Simulation summary

According to HSE06 hybrid DFT, the Sb(i) defect in triclinic Bi3SbO7 in No. 2 has a transition level (3+/1+) above E_v of 2.50 eV and a transition level (3+/1+) below E_c of 1.03 eV. According to r2SCAN with HSE06 band edges, the H(i) defect in defect spinel Zn2Ti3O8 (in the growth limit that most favours this defect) (remark: further charges may be stable) has a midgap formation energy of -0.37 eV. At the r2SCAN meta-GGA level, a self-localized electron in orthorhombic MgGeN2 (remark: no self-trapped carrier was found) shows a polaron self-trapping energy of 0.00 eV. At the r2SCAN with HSE06 band edges level, the V(Zn) defect in monoclinic RbZn4(BO3)3 in No. 13 (Wyckoff site 4g, x = 0.49, y = 0.15, z = 0.12) (remark: further charges may be stable) shows an unpaired electron number in the q = -1 state of 1 and an unpaired electron number in the q = -2 state of 0.00. At the r2SCAN+rVV10 level, VTe4 in P4/mcc shows a volume per atom of 29.4 Å³ per atom. According to HSE06 hybrid DFT, a (0001) slab of 3R-MoTe2 in No. 160 (terminated by Te over Mo, from the bulk band edges) has an electron affinity χ of 3.78 eV. Experimentally, MoTe2 (P63/mmc) has an electron affinity of 4.14 eV (film, 5.6 nm, UPS valence edge combined with the Tauc gap). At the HSE06 hybrid DFT level, the C(N)–B(N) pair in hexagonal BN shows an E_b (B(N)^× + C(N)^× -> (B(N)–C(N))^×, > 0 is attractive) of 0.68 eV, an E_b (B(N)^× + C(N)′ -> (B(N)–C(N))′, > 0 is attractive) of 0.08 eV and an E_b (B(N)′ + C(N)′ -> (B(N)–C(N))′′, > 0 is attractive) of -1.20 eV. According to r2SCAN+rVV10, a random alloy of Bi1.5Tb0.5S3 in Pnma has a volume per atom of 23.9 Å³ per atom. According to r2SCAN with HSE06 band edges, the Li(i) defect in monoclinic Cd2P6O17 in No. 14 (in the growth limit that most favours this defect) (remark: further charges may be stable; By its imaginary polar vibration the perfect crystal would distort at 0 K, and these numbers are for the undistorted form) has a formation energy in the +1 charge state with the Fermi level at the valence band maximum of -2.69 eV. At the r2SCAN with HSE06 band edges level, the S(F) defect in tetragonal BaAgSF in No. 129 (remark: further charges may be stable) shows a FWHM at room temperature of the luminescence from electron capture by a centre of charge 0 of 0.37 eV. At the r2SCAN with HSE06 band edges level, the As(i) defect in alpha-Si3N4 in No. 159 (remark: further charges may be stable) shows an acceptor level (0/1−) above E_v of 3.53 eV, an acceptor level (0/1−) below E_c of 2.60 eV, a double acceptor level (1−/2−) above E_v of 4.95 eV, a double acceptor level (1−/2−) below E_c of 1.18 eV, a triple acceptor level (2−/3−) above E_v of 5.23 eV and a triple acceptor level (2−/3−) below E_c of 0.90 eV. At the r2SCAN meta-GGA level, the Sc(Hf)–Al(Zr) pair in monoclinic HfZrO4 in No. 7 (long-range-ordered alloy) (remark: the host may rearrange around Al_Zr–Sc_Hf(0); Al_Zr–Sc_Hf can rearrange into a lower defect) shows a metastable donor level (1+/0) above E_v of -0.28 eV and a metastable acceptor level (0/1−) above E_v of 0.67 eV. According to r2SCAN meta-GGA, the (10-10) surface of ThCoSn in P-62m (ending in Sn over Co and, on the other side, ending in ThCoSn over Sn) has a mean specific surface energy of 1.31 J/m2 and a half the trace of the mean surface stress tensor (tensile positive) of 1.3 N/m. According to r2SCAN+rVV10, a (010) slab of monoclinic Ba2VS4 in No. 11 (terminated by a half layer of S over Ba2VS2 and 2 S, from the bulk band edges) has an electron affinity χ of 4.11 eV. According to r2SCAN with HSE06 band edges, the N(O) defect in pyrochlore In2Ge2O7 (8a site at x = 0.12, y = 0.12, z = 0.12, growth conditions giving the lowest defect formation energy) (remark: further charges may be stable) has a formation energy in the +1 charge state with the Fermi level at the valence band maximum of 3.40 eV, a formation energy in the 0 charge state with the Fermi level at the valence band maximum of 3.33 eV and a formation energy in the -1 charge state with the Fermi level at the valence band maximum of 4.20 eV. According to r2SCAN meta-GGA, a (001) slab of orthorhombic ScAsS in No. 62 (terminated by Sc over S) has a direction-averaged surface stress (tensile positive) of -2.5 N/m.